Simulation summary

r²SCAN gives Ca2Sc2Pb2O (I4/mmm) a bulk modulus of 62 GPa.

Experimentally, Cs2In2Te6O16 (P-1) has a volume of 17.95 Å³/atom (298 K, diffraction). r²SCAN predicts that Cs₂In₂Te₆O₁₆ (No. 2) has a volume per atom of 18.4 A^3/atom.

r2SCAN+rVV10 predicts that a ZnCd₂Te₃(1 0 1) slab (No. 9) has a specific surface energy of 0.39 J m⁻².

HSE gives Bi₃TeO₉B (No. 173) a calculated smallest direct band-gap energy Eg,dir of 4.24 eV, a density of 7.59 g/cc and a signed distance to the hull of all other phases (positive above) of -45 meV atom⁻¹.

MPB, on r2SCAN with the gap of HSE06 predicts that CsNa2BN2 (I4/mmm) has a minimum pitch between two waveguides at 450 nm of 826 nm.

As measured, Rb4PbP2Se8 (orthorhombic) has a band gap of 2.22 eV. HSE gives Rb4PbP2Se8 (Ibam) a calculated band gap of 2.65 eV.

r²SCAN gives Ho₃N₂Se (No. 194) an intrinsic resistivity at 300 K of 25.1 μΩ-cm.

r2SCAN+U gives Cu₃SiO₅ (No. 12) (temperature: 300) a four-phonon scattering fraction for heat-carrying modes at 300 K from the Boltzmann transport equation with r2SCAN+U of 14.7 % and a phonon mean free path at 50% cumulative lattice thermal conductivity at 300 K (BTE, r2SCAN+U) of 42.6 nm.

r2SCAN+rVV10 predicts that Ba₃OTe (No. 221) has a volume per atom of 30.4 A^3/atom.

r²SCAN gives In₄SbS₈ (No. 8) a spin polarization of the current (negative for minority spin) of 0.00 %, a lowest plasma frequency ωp along any direction of 0.07 eV, a maximum plasma frequency over all directions of 1.40 eV, a ρ × λ of 172.8 10⁻¹⁶ Ω m², a resistivity × electron MFP, best axis of 59.5 10⁻¹⁶ Ω m² and an rms group velocity of electrons at the Fermi energy of 2.08 10⁵ m/s.

linear response in r2SCAN predicts that Cu₄CaP₂ (No. 136) has a dimensionless e-ph coupling constant of 0.13.

HSE predicts that RhFeCa₃O₆ (No. 167) has a calculated band gap of 2.81 eV.

As measured, La2W3O12 (C2/c) has a bulk modulus of 63.4 GPa (powder, diamond-anvil-cell XRD to 6 GPa). r2SCAN, Reuss's bound at 300 K gives La2W3O12 (C2/c) a r2SCAN Reuss-averaged bulk modulus at 300 K of 61.0 GPa.

r²SCAN predicts that the (010) surface of TiWTc (Cmcm) has a vacuum work function of 4.63 eV.

r²SCAN predicts that GeVO₂ (No. 166) has a shear modulus of 64 GPa and a tensile modulus of 164 GPa.

the Boltzmann equation for a metal (r2SCAN, scaled by Ziman's formula, with PBEsol's spin-orbit correction) gives Sc₃AsTe₂ (No. 166) (spin-orbit: if heavy) a ρph(77 K) from Ziman's formula (r2SCAN, with any SOC correction) of 5.67 μΩ-cm.

Boltzmann equation in r2SCAN predicts that InMg₂AgS₄ (No. 8) has a fraction of the phonon thermal conductivity carried by interband tunneling at 300 K (r2SCAN BTE) of 7.69 %, a κL,max/κL,min at 300 K (r2SCAN, BTE) of 2.23, a smallest principal value of the lattice thermal conductivity tensor at 300 K calculated with the r²SCAN functional of 1.15 W/mK, a r2SCAN Boltzmann-equation mean phonon linewidth relative to frequency at 300 K of 3.10 % and a Tr(κL)/3 at 300 K from DFT (r2SCAN) and the Boltzmann transport equation of 1.80 W/mK.

Kwant, on bands from HSE06 with spin-orbit coupling gives GaInCuAgTe₄ (No. 82) a peak tunnelling current density under forward bias of 5.61 log₁₀ of A/cm², a tunnelling resistance at zero bias of -6.8 log₁₀ of Ω cm² and a tunnelling current at a reverse bias of 0.3 V of 6.6 log₁₀ of A/cm².

r²SCAN gives Ir₅HfHo₄ (No. 123) an intrinsic resistivity at 300 K of 10.0 μΩ-cm.

Boltzmann equation in r2SCAN gives zircon scandium orthovanadate a fraction of the phonon thermal conductivity carried by interband tunneling at 300 K (r2SCAN BTE) of 19.33 %, a κL,max/κL,min at 300 K (r2SCAN, BTE) of 1.06, a lowest principal lattice thermal conductivity at 300 K from the phonon Boltzmann equation with r2SCAN force constants of 3.77 W/mK, a r2SCAN Boltzmann-equation mean phonon linewidth relative to frequency at 300 K of 3.92 %, a Tr(κL)/3 at 300 K from DFT (r2SCAN) and the Boltzmann transport equation of 3.91 W/mK and a direction-averaged κL (r2SCAN, 300 K, 20 nm grains) of 3.03 W/mK.

an independent-particle absorption spectrum (r2SCAN, shifted to HSE06's gap) gives La3YO6 (R-3) a calculated offset of the absorption edge above Eg of 0.34 eV, an optical birefringence at 589 nm of 0.009 and a refractive index n (λ = 589 nm) of 1.96.

MPB, on r2SCAN+rVV10 with the gap of HSE06 predicts that K2CdGeTe4 (I-42m) (remark: the shortest wavelength that was tried) has a shortest wavelength with anomalous dispersion in a waveguide of 1214 nm.

r2SCAN+rVV10 gives Zn₂CaN₂ (No. 164) a volume per atom of 12.2 A^3/atom.

r²SCAN gives AgCuZnSiSe4 (I-4) a formation energy per atom of -0.45 eV per atom.

G0W0 from r2SCAN, with spin-orbit coupling where it matters, at 300 K predicts that MgGa2Se2S2 (R-3m) (start: r²SCAN, carriers: electrons) has a G0W0 electron density-of-states effective mass of 0.19 m₀.

Boltzmann equation in the hybrid HSE06, with Ag's mass set to 6.9 predicts that chalcopyrite silver aluminum diselenide (temperature: 300, mass of: Ag, mass: 6.9) has a relative coherence contribution to the lattice thermal conductivity at 300 K (BTE, HSE06, mass of one element modified) of 3.31 %, a four-phonon scattering fraction for heat-carrying phonons at 300 K (BTE, HSE06, one element's mass changed) of 20.8 %, a phonon mean free path at 50% cumulative lattice thermal conductivity at 300 K (BTE, HSE06, one element's mass changed) of 51.3 nm, an a-axis lattice thermal conductivity at 300 K (BTE, HSE06, atomic mass of one element modified) of 4.23 W/mK, a κL along b at 300 K (BTE, HSE06, one element's mass modified) of 4.23 W/mK and a HSE06 phonon thermal conductivity in the c direction at 300 K from the Boltzmann transport equation with the mass of one atomic species changed of 4.01 W/mK.

Boltzmann transport at a constant relaxation time (r2SCAN's bands fitted to HSE06's, with spin-orbit coupling) gives HgCu₂SiSe₂S₂ (No. 5) (temperature: 600, bands: hse06, doping: 19) a thermopower at n = 10¹⁹ cm⁻³ and T = 600 K within the constant scattering time approximation of -178 uV/K, a transport effective mass at an electron density of 10¹⁹ cm⁻³ and 600 K of 0.21 m₀, an electron Fermi-surface complexity factor (carrier density 10¹⁹ cm⁻³, T = 600 K) of 0.8, an n-type PF_max (600 K, τ = 10 fs) of 4.6 μW/(cm K²), an n-type PF_max (best axis, 600 K, τ = 10 fs) of 5.5 μW/(cm K²) and a best-to-worst-axis S²σ ratio at 600 K, at the electron concentration that maximises the best-axis S²σ of 1.9.

Boltzmann equation in PET-OMat, on a structure that the potential relaxed and DFT didn't gives LiAsO₃ (lithium metaarsenate) (No. 15) (temperature: 300) a mean LTC at 300 K (phonon Boltzmann equation, machine-learned force field) of 4.08 W/mK, a BTE-calculated κ_latt in the direction of easiest heat flow at 300 K (ML interatomic potential) of 6.13 W/mK, a Boltzmann-transport lattice thermal conductivity κl along the poorest-conducting direction at 300 K from a machine-learned force field of 2.97 W/mK, a κL anisotropy (max/min) at 300 K from the phonon BTE with an ML potential of 2.07, a Tr(κL)/3 of the isotope-pure crystal at 300 K from the phonon Boltzmann equation with an ML interatomic potential of 4.09 W/mK and an average fractional linewidth Γ/ω at T = 300 K from the phonon BTE with an ML potential of 2.91 %.

r2SCAN+U predicts that VMn₅O₈ (No. 2) has a phonon mean free path at 50% cumulative lattice thermal conductivity at 300 K (BTE, r2SCAN+U) of 37.9 nm, a four-phonon scattering fraction for heat-carrying modes at 300 K from the Boltzmann transport equation with r2SCAN+U of 7.7 % and a gain in phonon thermal conductivity at 300 K with a single isotope per element (r2SCAN with a Hubbard U) of 0 %.

In the lab, Zn2SiO4 (willemite, R-3) shows a band gap of 5.4 eV. r2SCANh gives Zn2SiO4 (I-42d) a calculated band gap of 4.40 eV.

strained cells' stresses (r2SCAN+rVV10) predicts that Al₄GeSb₂Te (No. 121) has a P-wave modulus M as provided to AMSET of 100 GPa.

a photodiode's simulation (drift-diffusion, with G0W0's gap and AMSET on r2SCAN's bands) predicts that BaZn₂B₂O₆ (No. 19) (wavelength: 213, thickness: 1000, diameter: 30, bias: 2, gap: G0W0, bands: semilocal) (remark: for evenly absorbed light, since the calculation absorbs none) has a photodiode 3 dB bandwidth of 0.058 GHz and a J_sat of 29.1 A/cm².